Computed values

Zr6CN2 (P-31m) by r2SCAN, from the optical spectrum -> Drude plasma frequency 3.08 eV
Zr3Te2 (I4/mmm) by Ziman's formula (on r2SCAN's electron-phonon coupling, with PBEsol's spin-orbit correction) -> temperature coefficient of the phonon-limited resistivity at 300 K (r2SCAN, with any spin-orbit correction) 0.350 % per K
BiInSe (Pnma) by r2SCAN+rVV10 -> computed E_g 0.84 eV
Zr5CuSn3 (P6_3/mcm) by r²SCAN -> shear modulus μ 70 GPa, Young's modulus 176 GPa
Ca2Cu7 (R-3m) by r²SCAN -> theoretical density 6.27 g/cm3, signed distance to the hull of all other phases (positive above) 8 meV/atom, atomization energy per atom 3.60 eV atom⁻¹, DOS(E_F) 0.46 per eV per atom
Y6As5 (C2/m) by r²SCAN -> current spin polarization (I_maj − I_min)/(I_maj + I_min) 0.00 %, ħω_p (minimum over directions) 2.32 eV, ħω_p (largest principal component) 2.53 eV, ρλ product 41.9 10⁻¹⁶ Ω m², ρλ along the best axis 37.7 10⁻¹⁶ Ω m², resistivity × electron MFP, worst axis 45.8 10⁻¹⁶ Ω m²
NaInSe2 (21-34) surface (R-3m) by r2SCAN+rVV10 -> surface energy σ 0.51 J m⁻²
MnFeGaO4 (Imma) by HSE06, on the structure from r2SCAN+U -> high-frequency dielectric constant 4.51
Al2TeSe (P-6m2) by ensemble Monte Carlo (on r2SCAN's valleys corrected by HSE06) (remark: still rising where the simulation ends) -> electron peak velocity v_peak 0.76 10⁷ cm/s
Sn2Te5 (R-3m) by r²SCAN -> volume per atom 33.6 Å³/atom
CsPbLaF6 (Imm2), (121) surface by r²SCAN -> surface energy σ 0.31 J m⁻²
Nb2Ga3 (P4/m) by r²SCAN -> theoretical density 8.08 g/cm3, signed distance to the hull of all other phases (positive above) 65 meV/atom, atomization energy per atom 4.61 eV atom⁻¹, DOS(E_F) 0.47 per eV per atom
CaZn2Ge2 (103) surface (I4/mmm) by r2SCAN+rVV10 -> vacuum work function 4.08 eV
InSn3 (I4/mmm) by r²SCAN -> shear modulus μ 9 GPa, Young's modulus 25 GPa
Fe8Al3 (R-3m) by r²SCAN -> ratio of the second-largest to the largest principal plasma energy 1, integrated solar absorptance A_sol of an optically flat surface 38 %, daylight transmittance at a film thickness of 10 nm 26.6 %, negative of the ratio of the real to the imaginary part of the permittivity at 555 nm 0.28, 555 nm reflectivity 56 %, polarised reflectance contrast ΔR at 555 nm 0 points
Ga2GeO5 (P-1) by r2SCAN+rVV10 -> dn_avg/dP -1.45 10⁻³ per GPa, maximum stress-optic constant C 4.03 per TPa, highest AO figure of merit for longitudinal acoustic waves 1.00 10⁻¹⁵ s³/kg, highest value of the Brillouin figure n⁷p²/(ρv) 6.5 10⁻⁹ m² s/kg
LaY3Se4 (P6_3/mmc) by r²SCAN -> electrical resistivity due to phonon scattering at 300 K in the direction of highest conductivity, calculated with r²SCAN 47.04 μΩ·cm
CaYZn4 (Immm) by r²SCAN -> current spin polarization (I_maj − I_min)/(I_maj + I_min) 0.00 %, ħω_p (minimum over directions) 4.18 eV, ħω_p (largest principal component) 5.06 eV, ρλ product 14.5 10⁻¹⁶ Ω m², ρλ along the best axis 12.4 10⁻¹⁶ Ω m², resistivity × electron MFP, worst axis 18.3 10⁻¹⁶ Ω m²
Ca2Pd4As3 (I-4m2), (114) surface by r²SCAN -> vacuum work function 4.25 eV
Sm2(CN2)3 (R-3c) by HSE06 (remark: 4f levels left out) -> computed E_g 5.00 eV
Ga3Te (R-3m), wavelength: 633, thickness: 10 by PBEsol, for the best-conducting or the mean polarisation -> lowest plasmon energy for the electric field along the most conductive direction or averaged over directions 14.14 eV
RbInW2O8 (P-3m1) by r²SCAN -> volume per atom 18.9 Å³/atom [measured: volume 18.70 Å³/atom (diffraction)]
FeCo5Ga4 (R-3m), wavelength: 633, thickness: 10 by r²SCAN -> b* 7, metric chroma (C*) 9, integrated solar absorptance A_sol of an optically flat surface 42 %, daylight transmittance at a film thickness of 10 nm 21 %, energy width of the hyperbolic regime 0.04 eV, polarised reflectance contrast ΔR at 633 nm 0 points
Sm3NiSi2 (Pnma), wavelength: 633, thickness: 10 by PBEsol, for the best-conducting or the mean polarisation (remark: above a zero of ε1 at 0.58 eV that is too damped to count) -> lowest plasmon energy for the electric field along the most conductive direction or averaged over directions 14.11 eV
Hf5ZrN5 (C2/m) by r²SCAN -> room-temperature resistivity 37.0 μΩ·cm
Sc4Cr2O9 (01-12) surface (P-3c1) by r²SCAN -> surface energy σ 1.39 J m⁻²
MgNiIn4 (I4/mcm) by r2SCAN+rVV10 -> heat of formation -0.12 eV atom⁻¹
MgCd2Te3 (Cc) by r²SCAN -> shear modulus μ 14 GPa, Young's modulus 37 GPa
Sr3Sc2O5I2 (I4/mmm) by HSE06+D3 -> computed E_g 5.31 eV
Al(IO3)3 (P63) by HSE06 -> volume per atom 14.4 Å³/atom
Zr3In (P6_3/mmc) by r²SCAN -> theoretical density 7.18 g/cm3, signed distance to the hull of all other phases (positive above) 24 meV/atom, atomization energy per atom 5.13 eV atom⁻¹, DOS(E_F) 0.66 per eV per atom
Zr2Cu7 (C2/m) by r²SCAN -> ratio of the second-largest to the largest principal plasma energy 0.84, integrated solar absorptance A_sol of an optically flat surface 37 %, daylight transmittance at a film thickness of 10 nm 26 %, negative of the ratio of the real to the imaginary part of the permittivity at 633 nm 0.40, 633 nm reflectivity 60 %, polarised reflectance contrast ΔR at 633 nm 14 points